First-principles data

[r²SCAN] NaTaO₂S [P4/mmm]: computed VBM–CBM gap = 1.73 eV
[LDA] magnesium gallium scandium oxide (MgGaScO₄) [Imma]: computed VBM–CBM gap = 3.29 eV
[GW (G0W0 from PBEsol)] InAl₂PAs₂ [I-4m2]: computed VBM–CBM gap = 1.88 eV
[HSE06@PBE] KSrZrNbO₆ [P4/nmm], +2.25% biaxial strain in the (001) plane, other dimensions held: computed VBM–CBM gap = 2.96 eV
[HSE06@PBE] HgGa2S4 [Aem2]: computed VBM–CBM gap = 2.01 eV [expt.: HgGa2S4 (phase not stated): band gap 2.84 eV (direct)]
[PBE] ordered Zr₀.₅Ti₀.₅Te₂ [P-3m1]: computed VBM–CBM gap = 0.00 eV
[PBEsol0] Sc₂GeSiO₇ [Cm], on the lattice of In2GeSiO7: computed VBM–CBM gap = 6.79 eV
[r²SCAN] magnesium tantalum selenide (Mg₄Ta₂Se₉) [P-3c1]: computed VBM–CBM gap = 0.78 eV
[HSE03] ordered SnS₀.₅Te₀.₅ [P4/mmm], on the lattice of Ge2STe: computed VBM–CBM gap = 0.00 eV
[PBE] D0a MoNi₃: computed VBM–CBM gap = 0.00 eV
[WC] ordered PbSe₀.₇₅Te₀.₂₅ [R-3m]: computed VBM–CBM gap = 0.29 eV
[HSEsol] lead aluminum hafnium oxide (PbAl₂HfO₆) [P4/mmm]: computed VBM–CBM gap = 3.17 eV
[PBE+D4] ordered Ga₂.₅Al₀.₅N₂P [P3m1], -4.5% biaxial strain in the (0001) plane, other dimensions held: computed VBM–CBM gap = 0.00 eV
[GW (G0W0 from PBE)] potassium aluminum telluride (KAlTe₂) [I4/mcm], +2% biaxial strain in the (001) plane: computed VBM–CBM gap = 2.79 eV
[PBEsol+D3(BJ)] thallium gallium disulfide, two-dimensional crystal: computed VBM–CBM gap = 1.23 eV
[HSE06@PBE] potassium silver bismuth iodide (K₂AgBiI₆) [Fm-3m]: computed VBM–CBM gap = 1.28 eV
[LDA] cadmium zinc sulfide (CdZn₂S₃) [P3m1], +1.5% uniaxial strain along [11-20]: computed VBM–CBM gap = 1.25 eV
[HSE06@PBE] rubidium niobium oxide (Rb₃NbO₈) [I-42m], -1.5% biaxial strain in the (100) plane: computed VBM–CBM gap = 5.20 eV
[r²SCAN] Rh₂NiAgAl₁₂ intermetallic [I4/mmm], at 2 GPa: computed VBM–CBM gap = 0.00 eV
[GW (G0W0 from PBE)] LaGaO3 [Pm-3m]: computed VBM–CBM gap = 4.28 eV [expt.: LaGaO3 (orthorhombic perovskite, Pnma): band gap 4.4 eV]
[PBEsol+D3(BJ)] Hg₃S₂Se [Cm]: computed VBM–CBM gap = 0.00 eV
[PBEsol0] titanium dioxide [P4₂/nmc]: computed VBM–CBM gap = 4.72 eV [expt.: TiO2 (tetragonal): band gap 3.05 eV]
[PBE+D3(BJ)] chalcopyrite copper indium sulfide: computed VBM–CBM gap = 0.00 eV [expt.: band gap 1.43 eV (chalcopyrite)]
[PBE+D3(BJ)] GaB₄P₅ [Cm]: computed VBM–CBM gap = 0.44 eV
[r2SCAN+D3(BJ)] rutile tin dioxide [P4₂/mnm], -1.2% biaxial strain in the (110) plane: computed VBM–CBM gap = 2.09 eV [expt.: unstrained SnO2 (P42/mnm): band gap 3.5 eV (approximate)]
[HSE06] wurtzite indium arsenide [P6₃mc]: computed VBM–CBM gap = 0.29 eV [expt.: InAs (wurtzite, P63mc): band gap 0.44 eV (nanostructure, 300 K, polarized photocurrent spectroscopy)]
[LDA] rubidium scandium fluoride (RbScF₄) [P4/mbm]: computed VBM–CBM gap = 6.25 eV
[PBEsol] Sn4S2SeTe [Pm]: computed VBM–CBM gap = 0.35 eV
[GFN1-xTB (tight binding)] NbWS4, sheet, +4% biaxial strain in its plane: computed VBM–CBM gap = 0.00 eV
[mBJ] ordered Mg₀.₅Cd₀.₅Se [P3m1]: computed VBM–CBM gap = 2.54 eV
[PBE] half-Heusler DyPtBi, -1.5% biaxial strain in the (001) plane: computed VBM–CBM gap = 0.00 eV
[PBEsol] lanthanum aluminate [Imma], +3.6% biaxial strain in the (001) plane: computed VBM–CBM gap = 3.70 eV [expt.: unstrained LaAlO3 (amorphous): band gap 5.6 eV]